Calculated properties

Formula; Symmetry; Case; Method; Remark; Result; experimental value
Sb2Se3; P21/m; -; DFT (LDA); doubtful: it relaxed to a cell whose proportions differ from the given one's by over 8%; enthalpy of formation -0.21 eV atom⁻¹; Sb2Se3 (phase not stated): formation enthalpy -133 kJ/mol (298.15 K, derived from enthalpy of mixing at 935 K, liquid mixing calorimetry)
B1 Hf5 N4; I4/m, no. 87; -; vdW-DF3-opt1; -; cell volume per atom 11.9 Å³/atom; -
ordered Mg₀.₂₅Zn₀.₂₅Hg₀.₅S; I-42m, no. 121; -; GLLB-SC; -; calculated smallest valence-to-conduction band gap at the same k-point 1.941 eV; -
Ca1 Cu2 Mg2; I4/mmm, no. 139; -; MACE-MPA-0 (machine-learned potential); -; lowest Γ-point phonon frequency excluding acoustic modes (imaginary reported as negative) 107.7 cm^-1; -
Co3 Mn4 Pd1; Im-3m, no. 229; -; DFT-PBEsol; -; lowest Γ-point phonon frequency excluding acoustic modes (imaginary reported as negative) 140.7 cm^-1; -
O10 Sr4 Ti3; I4/mmm, no. 139; -; r2SCAN+D3(BJ); -; "lowest Γ-point phonon frequency excluding acoustic modes (imaginary reported as negative) 67.46 cm^-1; average high-frequency dielectric constant 5.093; long-wavelength refractive index n∞ averaged over polarisation directions 2.257; optical anisotropy Δn (ne − no) -0.037"; electronic permittivity 4.7 (powder, infrared reflectivity fit)
As1 C2 Hf4 Sb1; P-6m2, no. 187; -; DFT (LDA); -; average DOS within approximately ±0.2 eV of the Fermi level 0.441 states/eV per atom; -
Al1 Ga1 In1 N3; Cm, no. 8; +1.6% equibiaxial strain in (010); hybrid DFT (HSE06); -; calculated bandgap energy 2.18 eV; -
ordered Cs₂Se₀.₅Te₀.₅; P4/mmm, no. 123; -; PET-MAD-S 1.6 (machine-learned potential); without LO-TO splitting; maximum zone-center phonon frequency (no LO-TO splitting) 90 cm^-1; -
Li1 Na1 O6 Te1 Ti1; R3, no. 146; -; DFT-PBEsol; -; cell volume per atom 11.9 Å³/atom; -
KLi2Bi; Pmmn; -; DFT (r2SCAN); -; electron effective mass m* 0.17 m0; -
Cd1 Se4 Sn1 Zn1; I-4, no. 82; +1% equibiaxial strain in (001); DFT (r2SCAN); -; static dielectric constant κ 10.5; -
Ca4 Cl5 P1; C2/m, no. 12; uniaxially strained by -2% along [100]; WC; -; cell volume per atom 26.7 Å³/atom; -
wolframite InTaO₄; -; +0.5% equibiaxial strain in (001); vdW-DF3-opt1; -; cell volume per atom 12.2 Å³/atom; unstrained InTaO4 (P2/c): volume 11.98 Å³/atom (diffraction)
ZrTiN2O; C2/m; -; DFT-PBEsol; doubtful; static dielectric constant κ 66.5; -
As1 Ca1 Ni4 P2; P4/mmm, no. 123; -; DFT (r2SCAN); -; enthalpy of formation -0.67 eV atom⁻¹; -